GGA-PBEsol run on CsInSe2 in No. 140 finished: enthalpy of formation = -0.9 eV/atom
GGA-PBEsol run on gold finished: calculated density = 19.27 g/cc, average nearest-neighbor distance ⟨d_NN⟩ = 2.885 Å, lattice parameter along the a axis = 4.080 Å, average Au-site bond length (12 nearest neighbors) = 2.885 Å; vs experiment: density 19.3 g/cm³ (native gold), a = 4.08 Å (fcc)
GGA-PBE run on WMoIrCu in No. 25 finished: calculated E_g = 0.0 eV
DFT-LDA run on cubic strontium chloride, at a pressure of 1.5 GPa finished: Voigt–Reuss–Hill shear modulus = 17.74 GPa, VRH Young's modulus = 47.69 GPa, stiffness matrix element C11 = 90.68 GPa, stiffness matrix element C12 = 30.97 GPa, stiffness matrix element C44 = 12.35 GPa; vs experiment: SrCl2 (Fm-3m) at ambient pressure: C12 16.4 GPa, C44 9.72 GPa; SrCl2 (fluorite, Fm-3m) at ambient pressure: shear modulus 14.41 GPa (298 K, Hill average of single-crystal constants, Brillouin scattering elastic constants), C11 68 GPa (single crystal, 300 K, ultrasonic)
GGA-PBEsol run on W2NiB2 in No. 71 finished: calculated density = 14.65 g/cc, average nearest-neighbor distance ⟨d_NN⟩ = 2.085 Å, lattice parameter along the a axis = 3.182 Å, b-axis lattice constant = 4.532 Å, lattice parameter c = 7.042 Å, average Ni-site bond length (4 nearest neighbors) = 2.080 Å
DFT-LDA run on rock-salt NaF in Fm-3m finished: Voigt–Reuss–Hill shear modulus = 37.95 GPa, VRH Young's modulus = 94.85 GPa, stiffness matrix element C11 = 138.2 GPa, stiffness matrix element C12 = 25.60 GPa, stiffness matrix element C44 = 28.99 GPa; vs experiment: shear modulus 31.4 GPa, Young's modulus 76 GPa, C11 97 GPa (cubic, single crystal, 298 K), C12 24 GPa (single crystal, 298 K, adiabatic), C44 28 GPa (villiaumite, single crystal, 298 K)
GGA-PBEsol run on Na2LiCo3O6 in No. 12 finished: volume = 9 A^3/atom
PW91+SOC run on ordered Sc0.5In0.5N in No. 115 finished: directional harmonic mean hole mass ⟨1/m_h*⟩⁻¹ = 1.157 m₀
r²SCAN run on lutetium in No. 194 finished: DOS within ~0.2 eV of E_F = 1.652 states/eV per atom, Voigt–Reuss–Hill shear modulus = 30.04 GPa, VRH Young's modulus = 74.22 GPa, stiffness matrix element C11 = 92.69 GPa, stiffness matrix element C12 = 33.08 GPa, stiffness matrix element C13 = 19.88 GPa; vs experiment: shear modulus 27.2 GPa (hcp, 300 K), Young's modulus 68.4 GPa (hcp, 300 K), C11 86.23 GPa (single crystal, ultrasonic), C12 32 GPa (single crystal, ultrasonic), C13 28 GPa (hcp, single crystal, 300 K)
r²SCAN run on cubic perovskite CsHgF3 in No. 221, at a pressure of 10 GPa finished: electron effective mass m* = 0.35 m₀
GGA-PBEsol run on wurtzite ZnO in P63mc, +1.2% biaxial strain in the (0001) plane finished: calculated direct band gap = 0.735 eV; vs experiment: unstrained ZnO (P63mc): band gap 3.4 eV (298 K)
GGA-PBEsol run on CoOsAl2 in No. 123 finished: K_0 = 222 GPa
GGA-PBEsol run on platinum, biaxially strained by +2.4% in the (001) plane finished: calculated density = 21.27 g/cc, average nearest-neighbor distance ⟨d_NN⟩ = 2.757 Å, shortest Pt–neighbor distance in the first coordination shell = 2.757 Å, longest Pt–X distance (X = first-shell neighbor) = 2.837 Å, (001) out-of-plane strain = -3.413 %; vs experiment: unstrained Pt (Fm-3m): density 21.4 g/cm³ (at STP)
PET-OMAD-S (machine-learned potential) run on RuSiO4 in No. 109 finished: isotropic aggregate V_S = 4.845 km s⁻¹, Debye temperature from elastic constants = 770.0 K
GGA-PBE run on elemental silver finished: Fermi-surface average of v_F = 13.90 10⁵ m/s, Voigt–Reuss–Hill shear modulus = 27.88 GPa, VRH Young's modulus = 75.90 GPa, stiffness matrix element C11 = 111.4 GPa, stiffness matrix element C12 = 81.28 GPa, stiffness matrix element C44 = 42.09 GPa; vs experiment: shear modulus 30.3 GPa (293 K, isotropic aggregate), Young's modulus 83 GPa (bulk reference value), C11 124 GPa (A1, single crystal, 298 K, adiabatic), C12 93.4 GPa (A1, single crystal, 298 K, adiabatic), C44 43.7 GPa (single crystal, 293 K, isothermal)
r²SCAN run on Al3N2P in No. 156 finished: empirical Vickers hardness estimate = 11.18 GPa, polycrystalline longitudinal sound velocity = 9.010 km s⁻¹, isotropic aggregate V_S = 5.037 km s⁻¹, Debye temperature from elastic constants = 705.1 K
SCAN run on aluminum thiophosphate in No. 82 finished: volume = 23 A^3/atom; vs experiment: AlPS4 (P222): volume 23.99 Å³/atom (diffraction)
DFT-LDA run on indium(I) iodide in No. 63, at a pressure of 4 GPa finished: calculated E_g = 0.2 eV
rSCAN run on TiSiC2 in No. 115, biaxially strained by +2% in the (110) plane finished: volume = 12 A^3/atom
GGA-PBEsol run on YGaN2 in No. 115, biaxially strained by +1.5% in the (110) plane finished: (110) out-of-plane strain = -2.262 %
r²SCAN run on body-centered cubic thallium metal finished: DOS within ~0.2 eV of E_F = 0.465 states/eV per atom, Fermi-surface average of v_F = 12.34 10⁵ m/s
r²SCAN run on cristobalite-type BAsO4 in I-4, +1.5% biaxial strain in the (001) plane finished: strain energy per atom = 0.720 meV/atom, average in-plane normal stress (+ tensile, − compressive) = 1.056 GPa
GGA-PBE run on Nb2TiC3 in No. 164 finished: DOS within ~0.2 eV of E_F = 0.342 states/eV per atom
GGA-PBEsol run on AuCu3-type ScIn3 in No. 221 (remark: doubtful) finished: Fermi-surface average of v_F = 5.945 10⁵ m/s
DFT-LDA run on NiCuRu in No. 156 finished: DOS within ~0.2 eV of E_F = 1.099 states/eV per atom, Fermi-surface average of v_F = 3.168 10⁵ m/s
SCAN run on dolomite CaMgC2O6, at a pressure of 9 GPa (remark: doubtful) finished: directional harmonic mean hole mass ⟨1/m_h*⟩⁻¹ = 3.980 m₀
GGA-PBE run on YInN2 in No. 156 (remark: doubtful: it includes the strain energy of another functional's geometry) finished: enthalpy of formation = -0.7 eV/atom
PET-OMAD-S (machine-learned potential) run on tantalum phosphide in No. 109 finished: volume = 15 A^3/atom
r²SCAN run on diamond-cubic Ge in Fd-3m finished: volume = 23 A^3/atom; vs experiment: volume 22.64 Å³/atom (298 K, diffraction)
GGA-PBEsol run on VNb3N4 in P-6m2 (remark: doubtful) finished: phonon-limited basal-plane resistivity at room temperature = 27.91 micro-ohm cm, phonon-limited electrical resistivity ρ_c at room temperature = 47.42 micro-ohm cm, λ_e-ph = 0.109, electronic MFP λ_e (T = 300 K) = 17.19 nm
GGA-PBEsol run on rock-salt tantalum monocarbide, at a pressure of 2.5 GPa finished: K_0 = 357 GPa; vs experiment: TaC (Fm-3m) at ambient pressure: bulk modulus 330 GPa (298 K, isothermal)
GGA-PBEsol run on Y2C in R-3m, -2% biaxial strain in the (0001) plane finished: lattice parameter along the a axis = 3.491 Å, lattice parameter c = 18.42 Å, calculated density = 4.865 g/cc, average nearest-neighbor distance ⟨d_NN⟩ = 2.426 Å, shortest Y–neighbor distance in the first coordination shell = 2.426 Å, longest Y–X distance (X = first-shell neighbor) = 2.426 Å; vs experiment: unstrained Y2C (anti-CdCl2 type, R-3m): a = 3.617, c = 17.96 Å